compound & space group & method & remark & result & experiment \\
\hline
Bi$_{2}$(SeO$_{4}$)(TeO$_{3}$)$_{2}$ & C2/c, No. 15 & hybrid DFT (HSE06) & - & calculated least direct gap 4.97 eV & - \\
strontium neodymium copper sulfide (SrNdCuS$_{3}$) & Pnma, No. 62 & hybrid DFT (HSE06) & 4f levels left out & calculated least direct gap 2.07 eV; calculated band gap with spin-orbit coupling 2.06 eV & band gap 1.94 eV (powder, diffuse reflectance) \\
LiAlTiO4 & P4322 & hybrid DFT (HSE06) & - & calculated least direct gap 4.74 eV & - \\
Pb$_{2}$BrClF$_{2}$ & P4/nmm, No. 129 & hybrid DFT (HSE06) & - & calculated least direct gap 3.79 eV; calculated band gap with spin-orbit coupling 3.42 eV & - \\
caesium dithionate (Cs$_{2}$S$_{2}$O$_{6}$) & P6$_{3}$mc, No. 186 & hybrid DFT (HSE06) & - & calculated least direct gap 6.95 eV & - \\
SrCa(O$_{2}$)$_{2}$ & C2, No. 5 & hybrid DFT (HSE06) & - & calculated least direct gap 5.70 eV & - \\
rubidium magnesium tin telluride (Rb$_{2}$MgSnTe$_{4}$) & I$\bar{4}$2m, No. 121 & hybrid DFT (HSE06) & - & calculated least direct gap 1.99 eV; calculated band gap with spin-orbit coupling 1.57 eV & - \\
cesium gold germanide (Cs$_{3}$AuGe$_{4}$) & Pmmn, No. 59 & hybrid DFT (HSE06) & - & calculated least direct gap 1.45 eV & - \\
barium tin sulfide (Ba$_{4}$SnS$_{5}$) & I4, No. 79 & hybrid DFT (HSE06) & - & calculated least direct gap 2.94 eV & - \\
SrBrCl & Pnma & hybrid DFT (HSE06) & - & calculated least direct gap 5.91 eV; calculated band gap with spin-orbit coupling 5.80 eV & - \\
alpha-strontium metasilicate & C2/c, No. 15 & r2SCAN0 & - & calculated least direct gap 7.60 eV; density 3.69 g/cm³; energy above competing phases -59 meV/atom & density 3.65 g/cm³ (monoclinic) \\
WSb$_{2}$O$_{6}$ & P$\bar{1}$, No. 2 & hybrid DFT (HSE06) & - & calculated least direct gap 2.46 eV; calculated band gap with spin-orbit coupling 2.44 eV & WSb2O6 (P-1): band gap 2.38 eV (nanostructure, UV-vis absorption edge of a suspension), band gap 2.42 eV (nanostructure, UV-vis absorption edge of a suspension) \\
magnesium hafnium oxide (MgHf$_{2}$O$_{5}$) & Cmcm, No. 63 & hybrid DFT (HSE06) & - & calculated least direct gap 6.45 eV; calculated band gap with spin-orbit coupling 6.44 eV & - \\
hexacelsian (barium aluminum silicate) & P$\bar{3}$, No. 147 & hybrid DFT (HSE06) & - & calculated least direct gap 6.89 eV; calculated band gap with spin-orbit coupling 6.71 eV & - \\
chalcopyrite lithium indium ditelluride & - & hybrid DFT (HSE06) & - & calculated least direct gap 2.32 eV & band gap 1.46 eV (chalcopyrite) \\
TiGeO$_{3}$ & R$\bar{3}$, No. 148 & hybrid DFT (HSE06) & - & calculated least direct gap 2.50 eV & - \\